Sc4N2S3 (space group C2/m) | r²SCAN | average volume per atom: 17.4 Å^3/atom
PrFe2Si2 (space group I4/mmm) | r²SCAN | average volume per atom: 16.8 Å^3/atom [observed: volume = 16.21 Å³/atom (diffraction)]
Sc2TaCu2P4 (space group P-3m1) | r²SCAN | average volume per atom: 16.4 Å^3/atom
ScTaAl3C4 (space group P-6m2) | PBE | average volume per atom: 11.6 Å^3/atom
Mn4Al (space group P213) | r²SCAN | average volume per atom: 14.4 Å^3/atom
LaPd6Bi (space group Fm-3m) | r²SCAN | average volume per atom: 17.8 Å^3/atom
PtAl2O4H (space group R-3m) | PBE | average volume per atom: 9.3 Å^3/atom
rhenium monocarbide (ReC) (space group Pmma) | PBE | average volume per atom: 13.7 Å^3/atom
Cs3Mo2Cl9 (space group P63/mmc) | r2SCAN+U+rVV10 | average volume per atom: 29.2 Å^3/atom [observed: volume = 29.07 Å³/atom (diffraction)]
NiZnGe (space group F-43m) | r²SCAN | average volume per atom: 14.6 Å^3/atom
Gd6MgZnAl2 (space group Cmm2) | PBE | average volume per atom: 27.3 Å^3/atom
Li2RhAl (space group F-43m) | PBE | average volume per atom: 13.5 Å^3/atom [observed: volume = 13.57 Å³/atom (diffraction)]